Q: What does PBE+D3(BJ) give for ordered Al0.75Ga0.25P (010) (Cm) (film thickness 3.9 Å)?
A: The ionisation energy is 5.8 eV.

Q: What does optB88-vdW give for Pb4SnTe5 (11-20) (R-3m) (film thickness 9.1 Å)?
A: The ionisation energy is 4.8 eV.

Task: estimate the r2SCAN result for B3 magnesium monoxide (110) (film thickness 16.3 Å).
Answer: ionisation energy 5.8 eV
Measurements on MgO (Fm-3m) find an ionisation energy of 6.7 eV (MIES).

Q: What does r2SCAN+rVV10 give for a nanosheet of HfSn2S6 (R-3) (layer count 2)?
A: The ionisation energy is 7.1 eV.

Q: What does PBEsol give for scandium sesquioxide (0001) (P-3m1) (film thickness 16.6 Å)?
A: The ionisation energy is 6.9 eV.

Q: What does HSE06@PBE give for AlB3N3P (010) (Cm) (film thickness 7.0 Å)?
A: The ionisation energy is 5.8 eV.

Task: estimate the PBEsol+D3(BJ) result for vacancy-ordered double perovskite cesium chlorostannate (110) (film thickness 14.6 Å).
Answer: ionisation energy 6.9 eV

Q: What does PBE give for A-type yttrium sesquioxide (11-20) (film thickness 3.6 Å)?
A: The ionisation energy is 4.5 eV.

Task: estimate the HSE06 result for the (11-20) surface of YAlO3 (R-3c) (10.5 Å film).
Answer: ionisation energy 7.7 eV

Task: estimate the PBE result for Mg2ZnO3 (001) (Immm) (film thickness 13.6 Å).
Answer: ionisation energy 4.4 eV

Q: What does PBE give for silver diphosphide (001) (P2_1/c) (film thickness 14.5 Å)?
A: The ionisation energy is 5.2 eV.

Task: estimate the LDA result for NaCl-type lithium iodide (110) (film thickness 8.4 Å).
Answer: ionisation energy 6.0 eV
Measurements on LiI (Fm-3m) find an ionisation energy of 7.3 eV (photoemission threshold).

Task: estimate the PBE0@PBE result for the (11-20) surface of KBiS2 (R-3m) (12.3 Å film).
Answer: ionisation energy 5.3 eV

Q: What does AM05 give for SrZn2Sb2 (11-20) (P-3m1) (film thickness 4.5 Å)?
A: The ionisation energy is 4.1 eV.

Q: What does LDA give for a sheet of In2SeS (R3m) (2 layers) (remark: doubtful)?
A: The ionisation energy is 5.9 eV.

Q: What does PBE give for PbCdTe2 (11-20) (R-3m) (film thickness 6.6 Å)?
A: The ionisation energy is 4.5 eV.

Q: What does HSE06@PBE give for a nanosheet of In4Ga2TeSe5 (Cm) (1L nanosheet)?
A: The ionisation energy is 5.9 eV.

Task: estimate the PBEsol result for scandium orthoaluminate (11-20) (R3c) (film thickness 5.1 Å).
Answer: ionisation energy 6.4 eV

Q: What does PW91 give for osmium diselenide (001) (Pa-3) (film thickness 11.9 Å)?
A: The ionisation energy is 4.8 eV.

Task: estimate the SCAN result for a nanosheet of alpha-germanium(II) selenide (Pnma) (layer count 4).
Answer: ionisation energy 4.7 eV
Experiment gives GeSe (orthorhombic (GeS-type, Pnma)) an ionisation energy of 5.47 eV (photoemission).

Task: estimate the r2SCAN+rVV10 result for a sheet of BiTeI (P3m1) (3 layers) (remark: doubtful).
Answer: ionisation energy 5.0 eV

Task: estimate the PBEsol result for lanthanum scandium oxide (10-10) (P6_3/mmc) (film thickness 12.9 Å).
Answer: ionisation energy 5.3 eV

Task: estimate the PBE result for In2NAs (100) (Pmn2_1) (film thickness 3.9 Å).
Answer: ionisation energy 5.1 eV

Q: What does PBEsol give for ordered Hg0.5Zn0.5Se (11-20) (P3m1) (film thickness 4.1 Å)?
A: The ionisation energy is 5.8 eV.

Q: What does HSE06@PBE give for potassium aluminium molybdate (10-10) (P-3m1) (film thickness 9.7 Å)?
A: The ionisation energy is 7.6 eV.

Task: estimate the PBE+D4 result for a nanosheet of BiSb3Te6 (Cm) (layer count 2) (remark: doubtful).
Answer: ionisation energy 4.0 eV

Task: estimate the PBEsol result for Pb3SeTe2 (10-10) (P-3m1) (film thickness 7.8 Å).
Answer: ionisation energy 4.7 eV

Q: What does HSE06@PBE give for 4H-carborundum (10-10) (P6_3mc) (10.7 Å film with H-terminated surfaces)?
A: The ionisation energy is 5.6 eV.

Task: estimate the rev-vdW-DF2 result for a nanosheet of tungstenite (tungsten(IV) sulfide) (P6_3/mmc) (1L nanosheet).
Answer: ionisation energy 5.9 eV
Experiment gives WS2 (R3m) an ionisation energy of 5.74 eV (film, 1 layer).

Q: What does r2SCAN give for a (111) film of Rb2S (about 9 Å thick, with Na for the outermost Rb)?
A: The ionisation energy is 4.3 eV.

Q: What does PBEsol give for a sheet of W3S5Se (remark: doubtful)?
A: The ionisation energy is 5.5 eV.

Q: What does HSE06@PBE give for a nanosheet of ordered GaTe0.5Se0.5 (R3m) (layer count 2) (remark: doubtful)?
A: The ionisation energy is 5.2 eV.